- MgZnO2 (P4/mmm, no. 123), (110) face, thickness t = 12.7 Å: HSE06 computed band gap 2.94 eV; vs experiment: Mg0.5Zn0.5O (alloy): band gap = 4.5 eV (film)
- zinc-blende ZnSe (F-43m), (110) surface, 8.0 Å film: GGA-PBE electron affinity 3.88 eV; vs experiment: electron affinity = 4.12 eV ((110) face, photoemission ionisation energy minus band gap)
- molybdenum disulfide, ultrathin sheet: HSE06 electron affinity 3.98 eV
- NbSSe (P-6m2, no. 187), neutral selenium monovacancy, supercell size: 24 atoms: vdW-DF-cx (remark: doubtful) density of states within about 0.4 eV of the Fermi level 0.564 states/eV per atom
- GaAlP2 (R3m, no. 160): GGA-PBEsol lattice constant a 3.857 Å, lattice constant c 18.89 Å, density 3.246 g/cm³, mean distance to the nearest neighbour 2.361 Å, shortest distance between two atoms 2.360 Å
- 15R-silicon carbide (R3m, no. 160): r²SCAN computed widest gap near the Fermi level 2.337 eV, computed gap between filled and empty levels 2.337 eV; vs experiment: band gap = 2.9 eV (15R, 300 K)
- YScInN3 (P3m1, no. 156), neutral indium monovacancy, supercell size: 24 atoms: LDA computed widest gap near the Fermi level 1.304 eV, computed gap between filled and empty levels 0.000 eV
- germanium (P-3m1, no. 164), neutral germanium self-interstitial, 36-atom cell, μi = μi(pure element): PET-OMat-S (machine-learned potential) defect formation energy 2.45 eV
- CoNi2Al3 (P-3m1, no. 164), tin substituting for aluminum (next to 2 Co and 6 Ni), on 1 of 18 sublattice sites: GGA-PBE density of states within about 0.4 eV of the Fermi level 0.581 states/eV per atom
- TiGe (P63/mmc, no. 194), (0001) face, thickness t = 7.6 Å: GGA-PBE mean distance to the nearest neighbour 2.518 Å, distance between the film's outermost nuclei 5.225 Å, shortest distance between two atoms 2.464 Å
- Ta4NbC5, (100) slab, around 9 Å thick, {211} surface in the parent cubic setting, substitutional W on the outermost Ta sites: r²SCAN work function 4.76 eV
- VNbCN (P3m1), neutral Nb vacancy, under -1.5% of biaxial strain in the (0001) plane, 36-atom cell, from the pure elements: SevenNet-l3i5 (machine-learned potential) defect formation energy 2.00 eV
- CdHgZnTe3 (Imm2, no. 44): r²SCAN computed smallest direct gap 0.640 eV
- MoSeTe (Pm, no. 6), ultrathin sheet, 1L: PBE+D3(BJ) cleavage energy 0.50 J/m2
- HfVS4 (P2/m, no. 10): optB88-vdW (remark: doubtful: it includes the strain energy of another functional's geometry) energy of formation -1.35 eV/atom
- Sn2SiGe3 (P3m1, no. 156), antimony substituting for tin (next to 3 Ge and 1 Si), on 1 of 8 sublattice sites: PET-OMat-S (machine-learned potential) substitution energy 0.28 eV